Calculated properties

ZrMg3 [#65] by r2SCAN meta-GGA => density ρ 3.055 g/cm³, average nearest-neighbor distance 2.917 Å, lattice parameter a 6.262 Å, b-axis length 9.770 Å, lattice parameter c 2.917 Å, ⟨d⟩ from the Mg site to its 12 NNs 3.173 Å
Zr2Hf2O [#164] by r2SCAN meta-GGA => density ρ 9.841 g/cm³, average nearest-neighbor distance 2.623 Å, lattice parameter a 3.223 Å, lattice parameter c 10.42 Å, ⟨d⟩ from the O site to its 6 NNs 2.308 Å
cinnabar-type mercuric oxide by GGA-PBEsol => density ρ 10.91 g/cm³, average nearest-neighbor distance 2.028 Å, lattice parameter a 3.614 Å, lattice parameter c 8.743 Å, ⟨d⟩ from the O site to its 2 NNs 2.028 Å; vs measured: density = 11.14 g/cm³ (trigonal), a = 3.577, c = 8.681 Å (diffraction)
GaSiP [R3m] by r2SCAN meta-GGA => density ρ 3.534 g/cm³, average nearest-neighbor distance 2.325 Å, lattice parameter a 3.839 Å, lattice parameter c 28.45 Å, ⟨d⟩ from the Ga site to its 4 NNs 2.371 Å
Ti2GeC [R-3m] by r2SCAN meta-GGA => density ρ 5.577 g/cm³, average nearest-neighbor distance 2.279 Å, lattice parameter a 3.092 Å, lattice parameter c 19.47 Å, ⟨d⟩ from the C site to its 6 NNs 2.121 Å; vs measured: Ti2GeC (P63/mmc): density = 5.68 g/cm³ (theoretical density from lattice parameters)
SnPdSc [#186] by r2SCAN meta-GGA => density ρ 7.483 g/cm³, average nearest-neighbor distance 2.753 Å, lattice parameter a 4.531 Å, lattice parameter c 6.741 Å, ⟨d⟩ from the Pd site to its 7 NNs 2.792 Å
TaSr3N3 [#63] by r2SCAN meta-GGA => density ρ 5.737 g/cm³, average nearest-neighbor distance 2.240 Å, lattice parameter a 9.122 Å, b-axis length 11.17 Å, lattice parameter c 5.523 Å, first-shell ⟨d⟩ at the Sr site 2.722 Å
Co2GaTa [#139] by r2SCAN meta-GGA => density ρ 11.85 g/cm³, average nearest-neighbor distance 2.560 Å, mean bond length at the Co site for 12-fold coordination 2.692 Å, mean bond length at the Ga site for 12-fold coordination 2.692 Å
In2Ga4AsP3Bi2 [C2] by r2SCAN meta-GGA => density ρ 5.824 g/cm³, average nearest-neighbor distance 2.495 Å, lattice parameter a 5.886 Å, b-axis length 18.01 Å, lattice parameter c 5.886 Å, β (conventional cell) 90.72 °
V10TaZr [#12] by r2SCAN meta-GGA => density ρ 7.475 g/cm³, average nearest-neighbor distance 2.526 Å, lattice parameter a 8.829 Å, b-axis length 6.139 Å, lattice parameter c 6.780 Å, β (conventional cell) 109.1 °
Pb2SnS2I2 [#12] by r2SCAN meta-GGA => density ρ 5.818 g/cm³, average nearest-neighbor distance 2.896 Å, lattice parameter a 13.69 Å, b-axis length 4.252 Å, lattice parameter c 8.483 Å, β (conventional cell) 100.3 °
magnesium gallium selenide (MgGa2Se4) [#166] by HSE06+D3 => density ρ 4.690 g/cm³, average nearest-neighbor distance 2.407 Å, lattice parameter a 3.886 Å, lattice parameter c 38.95 Å, ⟨d⟩ from the Ga site to its 4 NNs 2.442 Å; vs measured: a = 3.95, c = 38.893 Å
Bi2Pb4O [#139] by r2SCAN meta-GGA => density ρ 10.17 g/cm³, average nearest-neighbor distance 2.776 Å, lattice parameter a 4.963 Å, lattice parameter c 16.74 Å, first-shell ⟨d⟩ at the Pb site 2.557 Å
Cu3K2RbP2 [#166] by r2SCAN meta-GGA => density ρ 3.651 g/cm³, average nearest-neighbor distance 2.679 Å, lattice parameter a 5.707 Å, lattice parameter c 20.14 Å, mean bond length at the P site for 3-fold coordination 2.235 Å
Ca3Ag2Al [P4/mmm] by r2SCAN meta-GGA => density ρ 3.977 g/cm³, average nearest-neighbor distance 3.188 Å, lattice parameter a 3.630 Å, lattice parameter c 11.50 Å, ⟨d⟩ from the Al site to its 8 NNs 3.239 Å
Mg3ZnO4 [Pm-3m], +1% biaxial strain in the (001) plane by r2SCAN meta-GGA => density ρ 4.419 g/cm³, average nearest-neighbor distance 2.094 Å, shortest O–neighbor distance in the first coordination shell 2.094 Å, distance from oxygen to the furthest atom in its first coordination sphere 2.130 Å, lattice strain Δd/d_0 of the (001) planes -0.725 %